r2SCAN meta-GGA predicts that a neutral Sn antisite on the Mn site (Sn_Mn) in ilmenite-type SnMnO₃ (space group #148) (calculated in a cell of 40 atoms) has a calculated largest gap near EF of 1.216 eV and a calculated energy gap between occupied and unoccupied states of 1.216 eV.

WC gives N substituting for O (site 3 of 4) in LiScBi2O7 (space group C2) (14.3% N) a calculated largest gap near EF of 2.485 eV and a calculated energy gap between occupied and unoccupied states of 0.443 eV.

In the lab, undoped In2O3 (corundum (α), R-3c) shows an optical gap of 3.7 eV. HSE03 gives Mo substituting for In in corundum-type In2O3 (space group R-3c) (1 in 16) (remark: doubtful: the moment doesn't fit the electron count, so bands are partly filled on this k-mesh) a calculated largest gap near EF of 2.297 eV, a calculated energy gap between occupied and unoccupied states of 0.000 eV, a total spin magnetic moment of the cell of 2.833 μ_B and a largest on-site spin moment of 1.646 μ_B.

DFT-LDA predicts that a neutral Sb vacancy in ScGe2SbTe5 (space group P3m1) (36-atom cell) has a calculated largest gap near EF of 0.473 eV and a calculated energy gap between occupied and unoccupied states of 0.000 eV.

SCAN predicts that P replacing Si (P_Si) (site 3 of 5) in monoclinic Sn₂Ge₅Si₅ (space group #6) (1 out of 10) has a calculated largest gap near EF of 0.237 eV and a calculated energy gap between occupied and unoccupied states of 0.000 eV.

HSE06@PBE gives trigonal ordered GaSe₀.₇₅S₀.₂₅ (space group #156) (with -2.4% equibiaxial strain applied parallel to (0001)) a calculated largest gap near EF of 2.066 eV and a calculated energy gap between occupied and unoccupied states of 2.066 eV.

DFT (PBE) gives a neutral Al vacancy in ZnAlInSe4 (space group I-4) (35-atom cell) (remark: doubtful: the moment doesn't fit the electron count, so bands are partly filled on this k-mesh) a calculated largest gap near EF of 1.168 eV and a calculated energy gap between occupied and unoccupied states of 0.000 eV.

HSE06 hybrid DFT predicts that a neutral O vacancy (V_O) (4-fold site) in cubic ordered Hf₀.₇₅Ti₀.₂₅O₂ (space group #215) (calculated in a cell of 24 atoms) has a calculated largest gap near EF of 2.942 eV and a calculated energy gap between occupied and unoccupied states of 1.937 eV.

HSE06@PBE predicts that S replacing Se (S_Se) (next to 3 Sb) in a sheet of Bi₂Sb₄Se₆Te₃ (1 out of 12) has a calculated largest gap near EF of 1.290 eV and a calculated energy gap between occupied and unoccupied states of 1.290 eV.

DFT (PBEsol) gives cubic AgScCs₂Cl₆ (space group #225) a calculated largest gap near EF of 3.159 eV and a calculated energy gap between occupied and unoccupied states of 3.159 eV.

DFT (PBE) gives orthorhombic ordered Sn₀.₂₅Si₀.₇₅O₂ (space group #65) a calculated largest gap near EF of 3.529 eV and a calculated energy gap between occupied and unoccupied states of 3.529 eV.

As measured, Zn2MgO3 (alloy, P63mc) has a band gap of 3.99 eV (film, optical transmission). HSE06 hybrid DFT predicts that a neutral O vacancy (V_O) (site 2 of 4) in monoclinic Zn₂MgO₃ (space group #12) (calculated in a cell of 24 atoms) has a calculated largest gap near EF of 2.370 eV and a calculated energy gap between occupied and unoccupied states of 2.370 eV.

HSE03 gives rhombohedral MnSbS₃ (space group #148) (remark: doubtful: the step to a band edge, which was taken from another method's bands, may not hold here) a calculated largest gap near EF of 0.253 eV and a calculated energy gap between occupied and unoccupied states of 0.253 eV.

r2SCAN meta-GGA gives a sheet of CaBr2 a calculated largest gap near EF of 5.609 eV and a calculated energy gap between occupied and unoccupied states of 5.609 eV.

r2SCAN meta-GGA gives N replacing O (N_O) (site 4 of 5) in monoclinic La₂Si₂O₇ (space group #11) (1 out of 28) a calculated largest gap near EF of 3.217 eV and a calculated energy gap between occupied and unoccupied states of 1.428 eV.

As measured, undoped CdTe (zincblende, F-43m) has a band gap of 1.4 eV. HSE06 hybrid DFT gives Bi replacing Te (Bi_Te) in CdTe (1 out of 16) (remark: doubtful) a calculated largest gap near EF of 0.780 eV, a total spin magnetic moment of the cell of 1 μ_B and a largest on-site spin moment of 0.300 μ_B.

In the lab, undoped Sb2Se3 (orthorhombic, Pnma) shows a band gap of 1.2 eV (0 K, approximate). HSEsol predicts that a neutral Se-on-Sb antisite (6-fold site) in Sb2Se3 (space group Pnma) (40-atom cell) (remark: doubtful) has a calculated largest gap near EF of 0.682 eV, a total spin magnetic moment of the cell of 0.000 μ_B and a largest on-site spin moment of 0.000 μ_B.

DFT-LDA gives a neutral Al vacancy in a sheet of AlCl3 (32-atom cell) a calculated largest gap near EF of 3.256 eV and a calculated energy gap between occupied and unoccupied states of 0.367 eV.

DFT (PBE) predicts that a neutral S vacancy (next to 4 Zn) in HgZnS2 (space group R3m) (32-atom cell) has a calculated largest gap near EF of 0.624 eV and a calculated energy gap between occupied and unoccupied states of 0.624 eV.

PBE0@PBE gives a neutral Se self-interstitial (Seᵢ) in triclinic ordered CdS₀.₁Se₀.₉ (space group #1) (calculated in a cell of 40 atoms) a calculated largest gap near EF of 1.940 eV and a calculated energy gap between occupied and unoccupied states of 1.940 eV.

DFT (PBEsol) predicts that a neutral S vacancy (V_S) (next to 4 Zn) in trigonal Zn₂MgS₃ (space group #156) (calculated in a cell of 24 atoms) has a calculated largest gap near EF of 1.533 eV and a calculated energy gap between occupied and unoccupied states of 1.533 eV.

HSE06+D3(BJ)-ATM gives a neutral O vacancy (V_O) (site 2 of 5) in orthorhombic Hf₂SnZrSi₄O₁₆ (space group #71) (calculated in a cell of 24 atoms) a calculated largest gap near EF of 2.283 eV and a calculated energy gap between occupied and unoccupied states of 1.764 eV.

HSE06@PBE gives hexagonal ordered InSe₀.₅S₀.₅ (space group #187) (with +0.8% equibiaxial strain applied parallel to (0001)) a calculated largest gap near EF of 1.048 eV and a calculated energy gap between occupied and unoccupied states of 1.048 eV.

DFT-LDA gives Mg replacing Ga (Mg_Ga) in rhombohedral ordered In₁.₅Ga₀.₅O₃ (space group #146) (1 out of 4) (remark: doubtful) a calculated largest gap near EF of 1.152 eV.